Ca2PdAu3Cd2 in P3m1, on the lattice of Ca2PdAu3In2
functional: vdW-DF3-opt2
density of states within about 0.2 eV of the Fermi energy: 0.369 states/eV per atom

SrMnGe in P4/nmm
functional: DFT (LDA)
density of states within about 0.2 eV of the Fermi energy: 0.703 states/eV per atom
spin polarisation in the vicinity of the Fermi level: -12.52 %
maximum site-projected spin moment: 2.003 μB
magnetocrystalline anisotropy energy (positive for an easy axis): 0.215 meV per atom
Ku: 1.517 MJ/m³
orbital moment m_orb of the most strongly magnetic element: 0.044 μB
experiment: ordered moment 3.29 μB (for Mn, at a low temperature, by neutron diffraction)

intermetallic MgPd4Pt4 in I4/mmm, No. 139, fixed MgPd4Au4 cell
functional: DFT (r2SCAN)
density of states within about 0.2 eV of the Fermi energy: 1.212 states/eV per atom

C40 TiSi2 in P6222, at 1.5 GPa
functional: DFT (r2SCAN)
density of states within about 0.2 eV of the Fermi energy: 0.365 states/eV per atom

intermetallic Ag2PdAl3 in P3m1, No. 156
functional: r2SCAN-L
remark: doubtful
density of states within about 0.2 eV of the Fermi energy: 0.296 states/eV per atom

calcium gallium germanide (Ca5Ga4Ge) in P4/mmm, No. 123, fixed Ca5Ga4Sn cell
functional: DFT (PBEsol)
density of states within about 0.2 eV of the Fermi energy: 0.457 states/eV per atom

intermetallic Hf2CrMn in Fm-3m, No. 225, -2% uniaxial deformation along [111]
functional: DFT (LDA)
density of states within about 0.2 eV of the Fermi energy: 1.394 states/eV per atom
average vF: 3.378 10⁵ m/s
spin polarisation in the vicinity of the Fermi level: -42.37 %
maximum site-projected spin moment: 1.389 μB
strain energy: 2.891 meV per atom
σ_uniaxial (tensile > 0): -2.707 GPa

VWSi2C4 in P3m1
functional: hybrid DFT (HSE06)
density of states within about 0.2 eV of the Fermi energy: 0.225 states/eV per atom

Y2Ga2Si2N in I4/mmm, No. 139
functional: DFT (r2SCAN)
density of states within about 0.2 eV of the Fermi energy: 0.346 states/eV per atom

TlOI in Pmmn, No. 59
functional: PBEsol+D3(BJ)
density of states within about 0.2 eV of the Fermi energy: 0.145 states/eV per atom

Ti2PdNiSi4 in Pm, -3.6% uniaxial strain along [010]
functional: BEEF-vdW
density of states within about 0.2 eV of the Fermi energy: 0.445 states/eV per atom
strain energy: 1.554 meV per atom
σ_uniaxial (tensile > 0): -0.965 GPa

lutetium hafnium zirconium nitride (LuHfZr2N4) in P2/m, No. 10
functional: DFT (PBEsol)
density of states within about 0.2 eV of the Fermi energy: 0.272 states/eV per atom
Hill shear modulus: 169.5 GPa
polycrystalline Young's modulus (Hill): 415.6 GPa
Hill-averaged Poisson ratio: 0.226
speed of sound (longitudinal, polycrystalline): 6.812 km s⁻¹
speed of sound (shear waves, polycrystal): 4.054 km s⁻¹

γ-TiCu in P4/nmm, No. 129
functional: SOGGA
density of states within about 0.2 eV of the Fermi energy: 0.600 states/eV per atom
average vF: 3.928 10⁵ m/s

Co4CuAl3 in R-3m
functional: DFT (r2SCAN)
density of states within about 0.2 eV of the Fermi energy: 0.557 states/eV per atom

copper zinc silicide (Cu2ZnSi2) in C2/m, No. 12, +1% biaxial strain parallel to (001)
functional: r2SCAN+D4
density of states within about 0.2 eV of the Fermi energy: 0.292 states/eV per atom

Hf2SiGe3 in C2
functional: DFT (PBEsol)
density of states within about 0.2 eV of the Fermi energy: 0.315 states/eV per atom

intermetallic ScIrAl in P-62m, No. 189
functional: hybrid DFT (HSE06)
density of states within about 0.2 eV of the Fermi energy: 0.480 states/eV per atom

Ta8Pb in I4/mmm
functional: MS-B86bl
density of states within about 0.2 eV of the Fermi energy: 0.988 states/eV per atom

intermetallic Ti5Mo4Al in P4/mmm, No. 123
functional: DFT (PBEsol)
density of states within about 0.2 eV of the Fermi energy: 1.292 states/eV per atom

intermetallic TiRu4In in F-43m, No. 216
functional: AM05
density of states within about 0.2 eV of the Fermi energy: 1.141 states/eV per atom

titanium vanadium molybdenum nitride (Ti3VMoN5) in R3m, No. 160
functional: DFT (PBEsol)
density of states within about 0.2 eV of the Fermi energy: 0.515 states/eV per atom

intermetallic SrAg2Pb2 in P4/nmm, No. 129, fixed SrAg2Sn2 cell
functional: r2SCAN+rVV10+SOC
remark: doubtful
density of states within about 0.2 eV of the Fermi energy: 0.464 states/eV per atom

B19 VPt in Pmma
functional: TM
remark: doubtful: the cell isn't fully relaxed
density of states within about 0.2 eV of the Fermi energy: 0.994 states/eV per atom
average vF: 3.155 10⁵ m/s

tungsten ruthenium cobalt silicide (WRu3CoSi5) in P4mm, No. 99, +1.2% biaxial strain parallel to (001)
functional: DFT (LDA)
density of states within about 0.2 eV of the Fermi energy: 0.479 states/eV per atom